compound & symmetry & method & remark & result & experimental value \\
\hline
Zn2GaV3O11 & P-1 & HSE06 & - & theoretical minimum direct energy gap 4.22 eV & - \\
Mg2Cd2Te3Se & Cm & HSE06 & - & theoretical minimum direct energy gap 2.13 eV; theoretical band gap with SOC 1.89 eV & - \\
IrGa3 & P4_2/mnm & HSE06 & - & theoretical minimum direct energy gap 0.33 eV; theoretical band gap with SOC 0.00 eV & - \\
Na2SiTeO6 & R3 & HSE06 & - & theoretical minimum direct energy gap 5.55 eV; theoretical band gap with SOC 5.40 eV; crystal density 4.33 g/cm³; ΔE vs. competing phases 33 meV atom⁻¹ & - \\
KP & P212121 & HSE06 & - & theoretical minimum direct energy gap 1.77 eV & - \\
BaYFe2O5 & Pmma & HSE06 & - & theoretical minimum direct energy gap 2.05 eV; crystal density 5.96 g/cm³; ΔE vs. competing phases 23 meV atom⁻¹ & - \\
HgZnSn2As4 & I-4 & HSE06 & - & theoretical minimum direct energy gap 0.09 eV; theoretical band gap with SOC 0.00 eV & - \\
Sr2DyTaO6 & P21/c & HSE06 & 4f levels left out & theoretical minimum direct energy gap 5.56 eV & - \\
HgCd4Te5 & R3m & HSE06 & - & theoretical minimum direct energy gap 1.03 eV; theoretical band gap with SOC 0.73 eV & HgCd4Te5 (alloy, F-43m): band gap = 1.05 eV (300 K, optical transmission) \\
Sc3IrO7 & C222_1 & HSE06 & - & theoretical minimum direct energy gap 1.61 eV & - \\
SnGeO4 & P2/c & HSE06 & - & theoretical minimum direct energy gap 3.62 eV; theoretical band gap with SOC 3.62 eV; crystal density 6.81 g/cm³; ΔE vs. competing phases 38 meV atom⁻¹ & - \\
BaSrV4N8 & P-31m & HSE06 & - & theoretical minimum direct energy gap 2.37 eV & - \\
Mg5Te3Se2 & I-4m2 & HSE06 & - & theoretical minimum direct energy gap 3.04 eV; theoretical band gap with SOC 2.77 eV & - \\
PbSnTeSe & R3m & HSE06 & - & theoretical minimum direct energy gap 0.43 eV & - \\
Sr4Se3S & R-3m & HSE06 & - & theoretical minimum direct energy gap 3.70 eV; theoretical band gap with SOC 2.96 eV & - \\
MgHgZn2Se4 & I-42m & HSE06 & - & theoretical minimum direct energy gap 1.92 eV; theoretical band gap with SOC 1.78 eV; crystal density 5.50 g/cm³; ΔE vs. competing phases 16 meV atom⁻¹ & - \\
Cs4InI5 & R-3m & HSE06 & - & theoretical minimum direct energy gap 4.13 eV & - \\
La2Sn2O7 & Fd-3m & HSE06 & - & theoretical minimum direct energy gap 4.39 eV; theoretical band gap with SOC 4.37 eV & band gap = 4.5 eV (pyrochlore), band gap = 4.3 eV (pyrochlore) \\
LiAlS2 & Pna2_1 & HSE06 & - & theoretical minimum direct energy gap 5.43 eV & - \\
Sb2O2S & Pnnm & HSE06 & - & theoretical minimum direct energy gap 2.05 eV; crystal density 5.90 g/cm³; ΔE vs. competing phases 139 meV atom⁻¹ & - \\
alumotantite (AlTaO4) & - & HSE06 & - & theoretical minimum direct energy gap 5.03 eV; theoretical band gap with SOC 4.97 eV & - \\
KInSe2 & I-42d & HSE06 & - & theoretical minimum direct energy gap 2.26 eV; theoretical band gap with SOC 2.22 eV & KInSe2 (C2/c): optical gap = 2.71 eV (at an unstated temperature, from a Tauc plot of absorption, on a film), band gap = 2.71 eV (film, UV/visible spectroscopy) \\
Ga2Si2O7 & P2_1/c & r2SCAN0 & - & theoretical minimum direct energy gap 7.23 eV; crystal density 4.32 g/cm³; ΔE vs. competing phases 30 meV atom⁻¹ & - \\
InGaO3 II & - & HSE06 & - & theoretical minimum direct energy gap 3.58 eV; theoretical band gap with SOC 3.34 eV & InGaO3 (β-Ga2O3 type, C2/m): band gap = 3.3 eV (approximate) \\
CdGa4Sb4Se & R3m & HSE06 & - & theoretical minimum direct energy gap 0.80 eV & - \\
B2S2O9 & C2 & HSE06 & - & theoretical minimum direct energy gap 9.40 eV & - \\
monoclinic GeP & - & r2SCAN+rVV10 & - & theoretical minimum direct energy gap 0.96 eV & band gap = 0.9 eV \\
CuFeO3 & P-1 & r2SCAN+U+rVV10 & - & theoretical minimum direct energy gap 0.53 eV & - \\
Ca2Ga2O2Se3 & P-3m1 & HSE06 & - & theoretical minimum direct energy gap 0.77 eV; theoretical band gap with SOC 0.64 eV; crystal density 4.08 g/cm³; ΔE vs. competing phases 58 meV atom⁻¹ & - \\
B2C18O4F12 & P2_1/c & HSE06 & - & theoretical minimum direct energy gap 1.94 eV & - \\
HgBeS2 & I-42d & HSE06 & - & theoretical minimum direct energy gap 2.53 eV; theoretical band gap with SOC 2.52 eV; crystal density 5.94 g/cm³; ΔE vs. competing phases 39 meV atom⁻¹ & - \\
TaAsO4 & Pnna & HSE06 & - & theoretical minimum direct energy gap 4.39 eV; theoretical band gap with SOC 4.25 eV; crystal density 6.64 g/cm³; ΔE vs. competing phases 67 meV atom⁻¹ & - \\